First-principles data

## α-AlAsO4
r2SCAN results
atomic volume: 13.8 Å³/atom
experiment: volume = 13.61 Å³/atom (173 K, diffraction)

## ZnGaSe2 (Pm, no. 6)
r2SCAN+rVV10 results
atomic volume: 23.6 Å³/atom

## Li5CuO3 (P3m1)
r2SCAN results
atomic volume: 8.5 Å³/atom

## La3ScGe3 (Cc, no. 9)
r2SCAN results
atomic volume: 27.0 Å³/atom

## CBi2 (P2, no. 3)
r2SCAN+rVV10 results
atomic volume: 26.1 Å³/atom

## Bi2O3 (P6_3, no. 173)
r2SCAN results
atomic volume: 22.0 Å³/atom
experiment: Bi2O3 (P-421c): volume = 16.91 Å³/atom (diffraction)

## BaSrCu2S3 (P2_1/m, no. 11)
r2SCAN results
atomic volume: 22.2 Å³/atom

## LiSbF6 (R-3, no. 148)
r2SCAN results
atomic volume: 12.7 Å³/atom

## ZnTaN2 (R-3m, no. 166)
r2SCAN results
atomic volume: 12.5 Å³/atom

## SrTi11O20 (P-1, no. 2)
r2SCAN+U results
atomic volume: 11.2 Å³/atom

## LaF3 (P6_3/m, no. 176)
r2SCAN results
atomic volume: 16.5 Å³/atom
experiment: LaF3 (P-3c1): volume = 13.80 Å³/atom (diffraction)

## ScTi3Sb4 (P-3m1, no. 164)
r2SCAN+rVV10 results
atomic volume: 22.7 Å³/atom

## TiGe3N5 (P3m1, no. 156)
r2SCAN results
atomic volume: 11.2 Å³/atom

## Be4Ni3Al5O16 (P1, no. 1)
HSE06 results
atomic volume: 8.2 Å³/atom

## Mg3RuO5 (Cmme)
r2SCAN+U results
atomic volume: 10.6 Å³/atom

## Co3SiC (Cmcm, no. 63)
PBEsol results
atomic volume: 9.6 Å³/atom

## NaMgSiF7 (Imma, no. 74)
r2SCAN results
atomic volume: 12.7 Å³/atom

## LaSbTe3 (Ama2)
r2SCAN+rVV10 results
atomic volume: 32.0 Å³/atom

## Ni3In2Bi5 (C2/m, no. 12)
r2SCAN results
atomic volume: 24.6 Å³/atom

## Li2CoP4O12 (Pbcn, no. 60)
HSE06 results
atomic volume: 12.2 Å³/atom

## V2OS3 (C2/m, no. 12)
r2SCAN+rVV10 results
atomic volume: 16.8 Å³/atom

## AcSbS3 (P2_12_12_1, no. 19)
r2SCAN+rVV10 results
atomic volume: 25.2 Å³/atom

## Bi2PoTe2 (C2/m, no. 12)
r2SCAN+rVV10 results
atomic volume: 35.6 Å³/atom

## MnSi2Bi (P2/m, no. 10)
r2SCAN+rVV10 results
atomic volume: 17.2 Å³/atom

## Ta4B27 (P-3m1, no. 164), non-spin-polarized
r2SCAN results
atomic volume: 8.5 Å³/atom

## MgBeO2 (Pca2_1, no. 29)
r2SCAN results
atomic volume: 8.4 Å³/atom

## Cu2PSe4F (P-42m, no. 111)
r2SCAN+rVV10 results
atomic volume: 20.7 Å³/atom

## MnFeCo (P-3m1)
r2SCAN results
atomic volume: 12.1 Å³/atom

## Lu2MgTaO5N (P21)
r2SCANh results
atomic volume: 11.5 Å³/atom

## Y2IrSe5 (Cm, no. 8)
r2SCAN+rVV10 results
atomic volume: 25.2 Å³/atom

## CaIr3 (Cmcm)
r2SCAN results
atomic volume: 17.7 Å³/atom

## CuGe3 (P-3m1, no. 164)
r2SCAN results
atomic volume: 19.8 Å³/atom